Calculated properties

r2SCAN predicts that OsSrRbO4 (P4/nmm, no. 129) has an average volume per atom of 15 Å3/atom.

r2SCAN gives YbAs2O4Cl (Pnc2, no. 30) an average volume per atom of 15 Å3/atom.

r2SCAN gives Ag5NdAs2 (P4/nmm, no. 129) a theoretical density of 8.85 g/cm3, an energy relative to the most stable decomposition products of 15 meV per atom and a D(EF) of 0.17 per eV per atom.

PBE gives Ir3Ce (R-3m, no. 166) a bulk modulus B0 of 210 GPa.

r²SCAN+rVV10 gives Bi2SeS2 (R-3m, no. 166) an average volume per atom of 27 Å3/atom.

r2SCAN predicts that Ba2ReO4 (I4/mmm) has a theoretical density of 7.99 g/cm3, an energy relative to the most stable decomposition products of 32 meV per atom and an energy of cohesion of 5.74 eV per atom.

HSE06+D3 predicts that AuBiOSe (Cmme, no. 67) has a heat of formation of -0.6 eV per atom.

r²SCAN+rVV10 gives ScCsTe2 (R-3m, no. 166) a net magnetization of 0.0 μB per atom.

PBE gives ScGdS3 (Pnma, no. 62) a heat of formation of -2.0 eV per atom.

r2SCAN gives RuNiLa2O6 (P2_1/c, no. 14) a theoretical density of 7.23 g/cm3, an energy relative to the most stable decomposition products of -24 meV per atom and an energy of cohesion of 6.10 eV per atom.

r2SCAN gives AlLiSiO4 (C222_1, no. 20) a net magnetization of 0.0 μB per atom.

Measurements on PtCoLa2O6 (monoclinic double perovskite, P21/c) find an ordered moment of 2.8 μB (for Co, 12 K, neutron powder diffraction). r2SCAN gives PtCoLa2O6 (R-3, no. 148) a maximum on-site magnetic moment of 2.46 Bohr magnetons, a magnetization of 0.00 T and an energy by which FM order is favored over the best competing order of -5 meV per magnetic atom.

HSE06 gives Nd(OH)2Cl (P21/m) (remark: 4f levels left out) a calculated direct band gap of 6.46 eV.

r²SCAN+rVV10 predicts that TlInBrCl (P21/m) has a heat of formation of -1.0 eV per atom.

r2SCAN gives MnLiIO6 (P312, no. 149) a theoretical density of 4.72 g/cm3, an energy relative to the most stable decomposition products of 17 meV per atom and an energy of cohesion of 3.78 eV per atom.

r2SCAN gives Co3Ti3BP2 (P-62m, no. 189) a rigidity modulus of 132 GPa and a Young's modulus of elasticity of 328 GPa.

r²SCAN+U predicts that FeCoBa2O6 (I4/mmm, no. 139) has a net magnetization of 0.7 μB per atom.

r2SCAN predicts that Ni2Gd3 (R-3, no. 148) has a heat of formation of -0.2 eV per atom.

r²SCAN+rVV10 gives InAgRb2Br6 (I4/m, no. 87) a heat of formation of -1.3 eV per atom.

PBE gives chalcopyrite-type NaPN2 a calculated energy gap of 4.7 eV.

Experiment gives YB12 (Fm-3m) a density of 3.444 g/cm³ (UB12 type, powder, X-ray density). r2SCAN predicts that YB12 (Fm-3m) has a theoretical density of 3.46 g/cm3, an energy relative to the most stable decomposition products of -11 meV per atom, an energy of cohesion of 6.30 eV per atom and a D(EF) of 0.07 per eV per atom.

PBEsol, at 300 K with vibrations predicts that KNO (P21/c) has a finite-temperature volume V at 300 K (DFT-PBEsol, vibrations included) of 16.14 Å3/atom.

r²SCAN+rVV10 predicts that MoV2O6F4 (P2_1, no. 4) has a net magnetization of 0.0 μB per atom.

r²SCAN+rVV10 predicts that PtGeTe (P2_13, no. 198) has a theoretical density of 10.65 g/cm3, an energy relative to the most stable decomposition products of 24 meV per atom and an energy of cohesion of 4.71 eV per atom.